formula  space group  case  observed  method  remark  result
NaCl-type tin antimonide  -  +0.5% uniaxial deformation along [001]  -  GGA-PBEsol  without LO-TO splitting  highest zone-center phonon frequency 89 cm⁻¹
Mg2CdZnO4  P3m1  P3m1 atomic arrangement with 30% mixed pairs  -  GGA-PBE  -  energy relative to the P3m1 order with 40% unlike pairs 0.270 meV/atom
CsLiTa2O6  Fm-3m  -  -  MACE-MPA-0+D3(BJ) (machine-learned potential)  -  lowest optical phonon at the zone centre (negative if imaginary) -219.0 cm⁻¹
Cd4ZnS2Te3  R3m  -  -  Stillinger-Weber (force field)  -  lowest optical phonon at the zone centre (negative if imaginary) 34.13 cm⁻¹
PbSnSe2  R-3m  +1.2% uniaxial deformation along [11-20]  -  GGA-PBEsol  -  volume 27.9 Å³ per atom
ZrSSe  P3m1  +1.2% uniaxial deformation along [11-20]  -  GFN1-xTB (tight binding)  doubtful: it relaxed to a cell whose proportions differ from the given one's by over 8%  volume 23.1 Å³ per atom
GaAl3O6  R-3  R-3 atomic arrangement with 12% mixed pairs  -  MACE-MPA-0+D3(BJ) (machine-learned potential)  -  energy relative to the R3 order 2.995 meV/atom
ruthenia  Fm-3m  -  RuO2 (P42/mnm): volume = 10.46 Å³/atom (diffraction)  r²SCAN  -  volume 9.2 Å³ per atom
B1 silver monochloride  -  +3% equibiaxial strain in (110), other strain components zero  unstrained AgCl (rock-salt, Fm-3m): band gap = 3.2 eV (300 K, indirect)  GGA-PBE  -  calculated band gap 0.88 eV
As2SeS2  -  sheet  -  MS2  -  electron affinity 3.56 eV
CrN  I4/mmm  -  CrN (Fm-3m): density = 6.18 g/cm³ (X-ray)  GGA-PBEsol  -  lattice constant a 2.887 Å; lattice constant c 4.064 Å; density 6.471 g/cm³; mean distance to the nearest neighbour 2.032 Å
LaTiAl4  P6/mmm  +1.5% uniaxial deformation along [11-20]  -  GGA-PBEsol  -  lattice constant c 6.843 Å; density 4.122 g/cm³; mean distance to the nearest neighbour 2.742 Å; shortest distance from Al to its first shell of neighbours 2.571 Å; longest distance from Al to its first shell of neighbours 3.270 Å; mean transverse strain -0.395 %